magnesium germanium nitride (space group R3m), neutral nitrogen self-interstitial (N(i)), supercell of 28 atoms by HSE => computed E_gap (HOMO-LUMO) 1.464 eV, total spin moment ms of the cell 1 μ_B, maximum spin magnetic moment on a single atom 0.331 μ_B
ordered Ba0.5Sr0.5Nb3O6 (space group R3m) by r²SCAN => atomic volume 12.2 A^3/atom
tungsten digermanide (space group I4/mmm), (110) surface plane, t_film = 14.0 Å by GGA-PBE => N(E) within ~0.2 eV of EF 0.573 states/eV per atom
Nb2CN (space group R-3m), niobium-site antimony (Sb(Nb)), 1 in every 14 substituted by MACE-MPA-0 (machine-learned potential) => substitution energy E_sub 4.99 eV
MoPBr, free-standing 2D crystal by HSE (remark: doubtful) => electron affinity 3.01 eV
RuNi2Si6 (space group Immm), (001) surface plane, t_film = 5.8 Å by GGA-PBEsol => N(E) within ~0.2 eV of EF 0.478 states/eV per atom
TaVWN3 (space group P-6), tantalum-site niobium (Nb(Ta)), doped with 16.7% niobium by r²SCAN => unit-cell edge length a 5.100 Å, lattice parameter c 2.813 Å, mean dopant-site bond length (CN = 6) 2.146 Å, volumetric strain based on volume per atom 0.013 %
TiTaNbC3 (space group Pm), neutral titanium vacancy (V(Ti)) (site 2 of 2), 24 atoms per supercell, pure elements as reference by SevenNet-l3i5 (machine-learned potential) => formation energy 6.07 eV
ordered Sc0.8Al0.2N (space group Immm), (010) surface plane, t_film = 8.9 Å by HSEsol => VBM depth below vacuum 4.24 eV
Fe5CoNi2 (space group Cmm2) by MACE-MPA-0 (machine-learned potential) => atomic volume 11.6 A^3/atom
ordered Sn0.25Si0.75 (space group R3m), tin-site arsenic (As(Sn)), doped with 25% arsenic by r²SCAN => computed E_gap (HOMO-LUMO) 0.000 eV
WCu (space group P4/mmm) by GGA-PBE => computed band gap 0.00 eV
ordered AlTe0.25Se0.25S0.5 (space group P3m1), aluminum-site tin (Sn(Al)) (site 3 of 4), 1 in every 16 substituted by TPSS (remark: doubtful) => total spin moment ms of the cell 0.000 μ_B, maximum spin magnetic moment on a single atom 0.000 μ_B
Si5GeN8 (space group Pm) by GGA-PBE => average nearest-neighbor distance around Ge (CN = 4) 1.829 Å, average nearest-neighbor distance around Si (CN = 4) 1.753 Å
LiIn2 (space group P-3m1), (0001) surface plane, t_film = 14.4 Å by GGA-PBE => N(E) within ~0.2 eV of EF 0.392 states/eV per atom
zinc-blende Sn0.5Ge0.5, (110) surface plane, hydrogen-terminated film, 4.3 Å thick by PBE+D3(BJ) => computed band gap 1.46 eV
Ni2GaSb (space group Pmn2_1), (100) surface plane, t_film = 5.4 Å by GGA-PBEsol => mean nearest-neighbour distance 2.397 Å, height difference between the highest and lowest nuclei in the film 4.034 Å, minimum atomic pair distance r_min 2.354 Å
VW2NbS8 (space group Pmm2), sulfur-site arsenic (As(S)) (next to 2 Nb and 1 W), doped with 6.25% arsenic by PBE+D3(BJ) => unit-cell edge length a 3.177 Å, unit-cell parameter b 11.93 Å, lattice parameter c 5.525 Å, mean dopant-site bond length (CN = 3) 2.626 Å, volumetric strain based on volume per atom -0.045 %
NiCu2 (space group Immm) by GGA-PBE (remark: doubtful) => N(E) within ~0.2 eV of EF 0.588 states/eV per atom
sodium bismuth disulfide (space group R-3m), (11-20) surface plane, t_film = 8.0 Å by PBE+D3 => specific surface energy 0.66 J/m2
ordered AlSe0.75S0.25 (space group P3m1), sulfur-site arsenic (As(S)), 1 in every 4 substituted by LDA (remark: doubtful: it includes the strain energy of another functional's geometry) => substitution energy E_sub 2.17 eV
NiClI (space group R3m), free-standing 2D crystal, 1 ML by LDA => cleavage energy Ecl 0.20 J/m2
2H-gallium monophosphide by LDA => atomic volume 19.6 A^3/atom; vs experiment: GaP (F-43m): volume 20.24 Å³/atom (diffraction)
BiSbTe3 (space group R3m), sheet, 3 layers by PBE+D3 => VBM depth below vacuum 4.78 eV